SevenNet-0 (machine-learned potential) run on La4Y2Sn3N2 (Imm2) finished: bulk modulus = 49 GPa
MS-PBEl run on MgFeIr₂ (Fm-3m, #225), neutral iron vacancy (V_Fe), 32-atom simulation cell finished: density of states within about 0.4 eV of the Fermi level = 0.691 states/eV per atom, spin polarisation near the Fermi level = 39.36 %, net spin moment of the cell = 27.48 μB, largest spin moment on one atom = 3.231 μB
HSE06 run on Pd₄AuIn(100) surface (C2/m, #12), 4.2 Å slab finished: calculated band gap = 0.00 eV
optB88-vdW run on ordered Ag₃Ta₀.₅Nb₀.₅S₄ (P-4m2, #115) finished: calculated widest gap near the Fermi level = 1.621 eV, calculated gap between filled and empty levels = 1.621 eV
PBEsol run on CaScCu2Ge2 (P-3m1) finished: density of states within about 0.2 eV of the Fermi level = 0.396 states/eV per atom
PBEsol run on MnCoAl (P4/nmm, #129) finished: volume = 11.2 Å³/atom
PBEsol+DMFT run on CoPtCu2 (I-4m2), (100) surface, 5.5 Å film finished: largest lasting moment of a d shell in the paramagnet = 1.828 μB, largest instantaneous moment of a d shell = 1.944 μB
LDA run on MgCd2SeTe2 (Cm), neutral Mg-on-Cd antisite (site 3 of 4), 36-atom cell, from the pure elements (remark: doubtful: it includes the strain energy of another functional's geometry) finished: formation energy = -1.26 eV
PBEsol run on χ-Fe₅C₂(001) surface, 7.3 Å slab finished: density of states within about 0.2 eV of the Fermi level = 0.909 states/eV per atom, spin polarisation near the Fermi level = -27.83 %, largest spin moment on one atom = 2.487 μB
optPBE-vdW run on Ba4Au3Al (Pmm2) finished: density of states within about 0.4 eV of the Fermi level = 0.795 states/eV per atom
optB88-vdW run on Hf₃Ta₂S₃Se₇ (P3m1, #156), neutral sulfur vacancy (V_S) (site 1 of 3), 45-atom simulation cell finished: density of states within about 0.4 eV of the Fermi level = 0.313 states/eV per atom
HSE12 run on ordered Sn₀.₂₅Ge₀.₃₁₂₅Si₀.₄₃₇₅ (Cm, #8), lead replacing silicon (Pb_Si) (site 1 of 7), 1 out of 14 finished: density of states within about 0.4 eV of the Fermi level = 0.024 states/eV per atom
HSE06 run on Ti10Sn7 (P-31m) finished: calculated band gap = 0.00 eV
MACE-MPA-0 (machine-learned potential) run on BaSr2Au3O6 (C2/m) finished: formation energy = -1.54 eV/atom
PET-OMat-S (machine-learned potential) run on FePd2Ni6 (C2/m) finished: formation energy = -0.02 eV/atom
PBEsol+DMFT run on SrMnRhGe₂, (100)-oriented film, thickness t ≈ 8 Å finished: largest lasting moment of a d shell in the paramagnet = 3.436 μB, largest instantaneous moment of a d shell = 3.587 μB
PBEsol run on PtSSe, Sb substituting for Se (site 2 of 3) in a sheet, 1 in 9 finished: substitution energy = 1.08 eV
vdW-DF2 run on AuCu4Sn (F-43m), neutral Au vacancy, 24-atom cell, from the pure elements (remark: doubtful) finished: formation energy = 0.13 eV
SG4 run on SrMg2PtGe (I4mm), (100) surface, 8.8 Å film finished: calculated band gap = 0.00 eV
PBEsol run on BaSn₂Te₃(010) surface (P-1, #2), 7.0 Å slab finished: mean distance to the nearest neighbour = 2.893 Å, distance between the film's outermost nuclei = 5.073 Å, shortest distance between two atoms = 2.736 Å
optB88-vdW run on Ag2TeS2Se (Cmc21), (010) surface, 4.2 Å film finished: calculated smallest direct gap = 1.627 eV
vdW-DF2 run on SeS (P212121), Sb substituting for Se (site 2 of 2), 1 in 16 (remark: doubtful: it includes the strain energy of another functional's geometry) finished: substitution energy = 0.04 eV
PBEsol run on Pt₂PdNi₃(11-20) surface (P3m1, #156), 8.0 Å slab finished: mean distance to the nearest neighbour = 2.454 Å, distance between the film's outermost nuclei = 6.717 Å, shortest distance between two atoms = 2.320 Å
HSE06 run on ZrPd2Si2 (Cmc21) finished: calculated band gap = 0.00 eV
r2SCAN run on PbCd₅Se₆ (R3, #146), sulfur replacing selenium (S_Se) (site 2 of 4), 1 out of 24 finished: substitution energy = 0.03 eV
HSE06 run on Ti₇Bi (I4/mmm, #139), niobium replacing titanium (Nb_Ti) (next to 4 Bi and 8 Ti), 1 out of 28 finished: density of states within about 0.4 eV of the Fermi level = 0.779 states/eV per atom
HSE06 run on ordered PtS₀.₂₅Se₁.₂₅Te₀.₅ (P3m1, #156), chlorine replacing selenium (Cl_Se) (site 1 of 5), 1 out of 15 finished: density of states within about 0.4 eV of the Fermi level = 0.240 states/eV per atom
r2SCAN+D3(BJ) run on NaLi₂Sc₆Nb₃N₁₂ (Fmm2, #42) (remark: doubtful) finished: static dielectric constant = 36.8
HSE06 run on AuCu (I4₁/amd, #141) (remark: doubtful: it includes the strain energy of another functional's geometry) finished: formation energy = -0.07 eV/atom; vs measured: AuCu (P4/mmm): formation enthalpy -17.99 kJ/mol, or -0.09323 eV/atom (320 K, liquid tin solution calorimetry)
r2SCAN run on hcp indium metal (P6₃/mmc, #194) finished: calculated band gap = 0.00 eV; vs measured: In (phase not stated): band gap 0 eV (a metal, no gap)
SG4 run on ordered W₀.₇₅Mo₀.₂₅Se₁.₇₅Te₀.₂₅ (Pm, #6) finished: calculated widest gap near the Fermi level = 0.849 eV, calculated gap between filled and empty levels = 0.849 eV
rMS-RPBEl run on MgLaPt2Al2 (P-3m1), Cd substituting for Mg, 1 in 6 finished: density of states within about 0.4 eV of the Fermi level = 0.538 states/eV per atom